DFT results

| Crystal | Space group | System | Theory | Remark | Result | experimental value |
|---|---|---|---|---|---|---|
| ReMoS$_2$Se$_2$ | - | nanosheet | PBE+SOC | - | density of states within about 0.2 eV of the Fermi energy 0.475 states/eV per atom | - |
| MoHfN$_2$ | Pmmn | constrained to the HfZrN$_2$ lattice | PBEsol | - | density of states within about 0.2 eV of the Fermi energy 0.231 states/eV per atom | - |
| TiRuSr$_2$O$_6$ | P4/mmm | under biaxial strain of +0.8% in the (001) plane | PBE | - | density of states within about 0.2 eV of the Fermi energy 0.363 states/eV per atom; spin polarization near E$_F$ 19.91 %; E(ε) − E(0) 1.573 meV/atom; mean in-plane stress σ$_∥$ (positive = tensile) 2.766 GPa | - |
| Pt$_2$GeSi | Pmc2$_1$ | - | MS2 | - | density of states within about 0.2 eV of the Fermi energy 0.244 states/eV per atom | - |
| MnB2 | P6/mmm | -3.6% biaxial strain in the (11-20) plane | AM05 | not the ground state | density of states within about 0.2 eV of the Fermi energy 0.331 states/eV per atom; average band velocity magnitude at E$_F$ 4.826 10⁵ m/s; spin polarization near E$_F$ -4.84 %; largest single-site spin moment (m$_{max}$) 1.562 μ_B | unstrained MnB2 (P6/mmm): ordered moment 2.6 μB (powder, for Mn, neutron diffraction) |
| CdSb | P4/mmm | - | r2SCAN | - | density of states within about 0.2 eV of the Fermi energy 0.449 states/eV per atom | - |
| InAg | Pm | - | revTPSS | - | density of states within about 0.2 eV of the Fermi energy 0.307 states/eV per atom | - |
| NiHI | P6$_3$/mmc | -0.75% [0001] uniaxial strain | LDA | doubtful | density of states within about 0.2 eV of the Fermi energy 0.498 states/eV per atom | - |
| PtMoSe$_2$Te$_2$ | - | nanosheet, constrained to the ZrPtSe$_2$Te$_2$ lattice | PBEsol | - | density of states within about 0.2 eV of the Fermi energy 0.585 states/eV per atom; spin polarization near E$_F$ -16.79 %; largest single-site spin moment (m$_{max}$) 0.515 μ_B | - |
| Bi$_2$Sn$_6$AuAg | P2 | - | PBEsol | - | density of states within about 0.2 eV of the Fermi energy 0.406 states/eV per atom | - |
| δ-Al$_3$Ni$_2$ | - | - | PBE | - | density of states within about 0.2 eV of the Fermi energy 0.270 states/eV per atom | - |
| Pb$_2$SbF | P4/mmm | constrained to the Ba$_2$SbF lattice | r2SCAN | - | density of states within about 0.2 eV of the Fermi energy 0.233 states/eV per atom; average band velocity magnitude at E$_F$ 4.236 10⁵ m/s | - |